Calculated properties

Crystal	Space group	Case	Theory	Remark	Result	observed
orthorhombic RhCu3	Cmmm, #65	-	PBEsol	-	ΔH_f 0.04 eV per atom	-
tetragonal TiN	I4/mmm, #139	-	r²SCAN+rVV10	-	magnetization M 0.15 Bohr magnetons per atom	-
HfZr2VN4	Pmm2	+2.4% uniaxial strain along [010]	LDA	-	magnetization M 0.12 Bohr magnetons per atom	-
tetragonal TiB	P4/mmm, #123	-	PBEsol	-	atomic volume 10.3 Å3/atom	TiB (Pnma): volume = 10.67 Å³/atom (diffraction)
tetragonal ZrW2N3	I4/mmm, #139	-	PBE	-	atomic volume 10.7 Å3/atom	-
BaAlSi	P-6m2	-1.5% biaxial strain in the (0001) plane	r²SCAN+D3(BJ)	-	atomic volume 27.0 Å3/atom	-
trigonal HfSSe	P3m1, #156	ε_[1-100] = +0.75%, uniaxial	rev-vdW-DF2	-	atomic volume 23.3 Å3/atom	-
Cd2Au2O5	P-3m1	-	PBE+D3	doubtful: it includes the strain energy of another functional's geometry	ΔH_f -0.26 eV per atom	-
orthorhombic Ga3AlAs4	Amm2, #38	-	GFN1-xTB (tight binding)	-	atomic volume 23.4 Å3/atom	-
rhombohedral GaAlO3	R-3, #148	under biaxial strain of +1.6% in the (0001) plane, other dimensions fixed	PBE	-	mean NN distance 1.923 Å; shortest Ga–neighbor distance in the first coordination shell 1.954 Å; longest Ga bond length in the first coordination shell 2.152 Å	-
α-quartz SiO2	P3221	-	rigid-ion Morse (force field)	-	energy relative to the P63/mmc phase -72.78 meV per atom	-
trigonal Sc2AlN3	P-3m1, #164	ε_[0001] = +0.8%, uniaxial	PBEsol	-	average strain perpendicular to the loading direction -0.132 %	-